With GGA-PBEsol, we obtain for CdSnGeZnS4 in Pm, no. 6 a formation energy of -0.50 eV/atom.
Calculations on ZrVBr6 in P-31m, no. 162 (at 1.5 GPa) with rVV10 yield a volume of 27.8 Å³/atom.
With r²SCAN, we obtain for Ti3Co2Cu in P-3m1, no. 164 a lowest optical phonon at the zone centre (negative if imaginary) of 95.98 cm⁻¹.
With PET-OMat-S (machine-learned potential), we obtain for ScRuNiGa in F-43m a lowest optical phonon at the zone centre (negative if imaginary) of 179.0 cm⁻¹.
With HSE06+D3(BJ), we obtain for Ti2S3Se in P-3m1, no. 164 (on the lattice of Hf2S3Se) a calculated smallest direct gap of 0.845 eV.
Calculations on YSb in P63/mmc with GGA-PBEsol yield a shear modulus (Hill average) of 33.70 GPa, a Young's modulus (Hill average) of 86.59 GPa, an elastic constant C11 of 103.4 GPa, an elastic constant C12 of 54.53 GPa, an elastic constant C13 of 48.26 GPa and an elastic constant C33 of 95.74 GPa.
Calculations on L12 Ni3Pd with MGGAC yield a density of states within about 0.2 eV of the Fermi level of 1.177 states/eV per atom, a spin polarisation near the Fermi level of -78.79 % and a largest spin moment on one atom of 0.846 μB.
With vdW-DF-cx, we obtain for Hf3Si2 in P4/mbm, no. 127 (+0.5% biaxial strain in the (001) plane) a density of states within about 0.2 eV of the Fermi level of 0.710 states/eV per atom, an energy relative to the unstrained cell of 0.651 meV/atom and a mean in-plane stress, positive in tension of 1.103 GPa.
With HSE, we obtain for CrZnAl2 in I-4m2 (on the lattice of WZnAl2) a density of states within about 0.2 eV of the Fermi level of 0.299 states/eV per atom, a spin polarisation near the Fermi level of -28.42 % and a largest spin moment on one atom of 3.275 μB.
With M11-L, we obtain for Ra2ZrTiO6 in Fm-3m, no. 225 (remark: doubtful) a mean electron effective mass of 0.75 m_e.
With r²SCAN, we obtain for TeO2 in Fdd2, no. 43 (+2% biaxial strain in the (001) plane) (remark: without LO-TO splitting) a highest zone-center phonon frequency of 758 cm-1. When TeO2 (P41212) is measured, the highest zone-centre phonon is 786 cm⁻¹ (at 85 K, by Raman scattering, on a single crystal).
With PET-MAD-S 1.6 (machine-learned potential), we obtain for Nb2AlC in Cm, no. 8 a highest zone-centre vibration of the computed cell of 623.9 cm⁻¹.
Calculations on Zr3ZnGa3Ge2 in P-62m, no. 189 with GGA-PBEsol (remark: without LO-TO splitting) yield a highest zone-center phonon frequency of 233 cm-1.
With TPSS, we obtain for Ru2Cu in P63/mmc, no. 194 a volume of 13.2 Å³/atom.
With optB88-vdW, we obtain for NaInO2 in I-42d a volume of 15.9 Å³/atom.
Calculations on Ti2Ru3PtAl2 in I-4m2, no. 119 with PBEsol+DMFT yield a calculated band gap of 0.00 eV.